Simulation summary

1. ScHf4TaGe4 (scandium hafnium tantalum germanide) (space group #83): r2SCAN, with independent particles 193 nm k value of the film 2.43, refractive index n of the film at 193 nm 2.15, layer thickness d (OD = 3, λ = 193 nm) 43 nm
2. Sr2LuBiO6 (strontium lutetium bismuth oxide) (space group #14): HSE06 calculated lowest direct bandgap 3.90 eV, calculated band gap in the presence of spin-orbit coupling 3.59 eV
3. Ba2GeAs2 (space group #14): r²SCAN static k value 17.2
4. Tb2CTe (space group R-3m): r²SCAN (remark: 4f moments left out) magnetic moment 0.00 μB/atom
5. Ag2ZnSnTe4 (silver zinc tin telluride) (space group #82): r²SCAN electron-phonon coupling strength calculated with r2SCAN at a hole concentration of 0.1 per atom 0.31, logarithmic average phonon frequency ω_log at 0.1 holes per atom in r2SCAN 6.3 meV, Tc (anisotropic, r2SCAN, 0.1 holes/atom) 0.0 K, superconducting Tc at 0.1 holes/atom (r2SCAN) 0.0 K
6. Hf3SiN (space group Cmcm): r²SCAN spectral width of the hyperbolic region 0.00 eV, chroma C* 4, lightness index L* 75, CIELAB red–green component 0.00, CIELAB yellow-blue coordinate b* 4, minimum principal-axis plasma energy ħω_p,min 2.58 eV
7. Ni2In-type CaF2: the Bethe-Salpeter equation for an X-ray absorption spectrum (on r2SCAN's bands) (remark: at one of F's 2 sites) BSE-calculated cross-section σ at the first peak of the fluorine K-edge NEXAFS spectrum 1.79 Mb
8. Rh2ZrSi (rhodium zirconium silicide) (space group #63): GGA-PBEsol ρ(300 K) 37.9 μΩ·cm
9. Mn3Co intermetallic (space group #63), (221)-oriented surface: r²SCAN electron work function 4.58 eV
10. Rh6Sn4B (rhodium tin boride) (space group #194): r²SCAN atomic volume 17.1 Å^3/atom [measured: volume 16.88 Å³/atom (diffraction)]
11. Os2Be2Al intermetallic (space group #127): r²SCAN elastic shear modulus 164 GPa, tensile modulus 403 GPa
12. SrZnGa (space group Imm2), (121) surface: r²SCAN γ_surf 0.76 J/m2
13. LiBiSi2O6 (space group #15): Boltzmann equation in r2SCAN relative coherence contribution to the lattice thermal conductivity at 300 K (BTE, r2SCAN) 23.15 %, κph anisotropy ratio (max/min, 300 K, r2SCAN-BTE) 2.20, minimum over directions of the r2SCAN lattice thermal conductivity (LTC) at 300 K 1.52 W m-1 K-1, average phonon linewidth-to-frequency ratio at 300 K from the Boltzmann transport equation with r2SCAN 4.82 %, orientation-averaged phonon thermal conductivity at 300 K from r²SCAN Boltzmann transport calculations 2.28 W m-1 K-1
14. Ti4ZnGa5 intermetallic (space group #83): isotropic Eliashberg theory in r2SCAN isotropic Eliashberg Tc 0.0 K
15. CsBi5S8 (cesium bismuth sulfide) (space group #12): HSE06, with r2SCAN's spin-orbit correction calculated energy gap of the photodiode's absorbing layer 1.13 eV
16. defect chalcopyrite HgGa2Te4 (space group #82): r2SCANh calculated lowest direct bandgap 1.58 eV, calculated band gap in the presence of spin-orbit coupling 1.30 eV, ρ_calc 6.20 g/cc, energy above the lowest-energy combination of other phases -21 meV per atom [measured: density 6.42 g/cm³ (direct experimental density, not x-ray)]
17. TaV2C (space group P63/mmc): r²SCAN atomic volume 12.7 Å^3/atom
18. Tl3AgTe2 (thallium silver telluride) (space group #14): r2SCAN+rVV10 magnetic moment 0.00 μB/atom
19. LiCrP2O7 (space group #5), (20-1)-oriented surface: r2SCAN+U ionization potential 7.10 eV
20. cubic Pb2ScTaO6 (space group #225), (210)-oriented surface: r²SCAN γ_surf 0.99 J/m2
21. Sr(OH)I (space group Pnma): r²SCAN magnetic moment 0.00 μB/atom
22. Fe3Co4Ga intermetallic (space group #123): r2SCAN+DMFT at 600 K with a fixed double counting, paramagnetic, from the conductivity under 0.5 eV DMFT plasma energy from the partial conductivity sum rule with a cutoff of 0.5 eV 4.13 eV
23. Y3MoO7 (space group C2221): r2SCAN+U ρ_calc 5.48 g/cc, energy above the lowest-energy combination of other phases 4 meV per atom
24. Sb2SeS2 (space group #8), non-spin-polarized: HSE06+D3 ΔHf -0.21 eV per atom
25. Ta7W intermetallic (space group #166), (01-12)-oriented surface: r2SCAN+rVV10 electron work function 4.93 eV
26. Mg8V5O16 (magnesium vanadium oxide) (space group #1): r2SCAN+U bulk modulus B 166 GPa
27. Tl2TiO3 (thallium titanium oxide) (space group #62): r2SCAN+U atomic volume 19.4 Å^3/atom
28. Rh2UO6 (rhodium uranium oxide) (space group #136): Boltzmann equation in the hybrid HSE06 ratio of coherences' conductivity κC to total lattice thermal conductivity at 300 K (Boltzmann equation, HSE06) 1.20 %, κph anisotropy ratio (max/min, 300 K, HSE06-BTE) 1.19, κL along the lowest-κ direction at 300 K (HSE06, BTE) 28.89 W m-1 K-1, mean relative phonon linewidth at 300 K (BTE, HSE06) 0.61 %, HSE06 lattice thermal conductivity κ_lat at 300 K, averaged over x, y and z 30.7 W m-1 K-1
29. Mn4RhS8 (manganese rhodium sulfide) (space group #160), temperature: 300: Boltzmann equation in r2SCAN average phonon linewidth-to-frequency ratio at 300 K from the Boltzmann transport equation with r2SCAN 1.39 %, relative coherence contribution to the lattice thermal conductivity at 300 K (BTE, r2SCAN) 3.55 %
30. AgBi3 (space group R-3m), (11-26) surface: r2SCAN+rVV10 γ_surf 0.57 J/m2
31. chalcopyrite AgGaSe2 (space group I-42d): HSE06 calculated lowest direct bandgap 1.39 eV, calculated band gap in the presence of spin-orbit coupling 1.33 eV, ρ_calc 5.54 g/cc, energy above the lowest-energy combination of other phases -64 meV per atom [measured: band gap 1.8 eV (chalcopyrite, 298 K, direct), band gap 1.8 eV, density 5.7 g/cm³ (chalcopyrite, 298 K)]
32. Cu3TaTe2S2 (space group #35): HSEsol ΔHf -0.56 eV per atom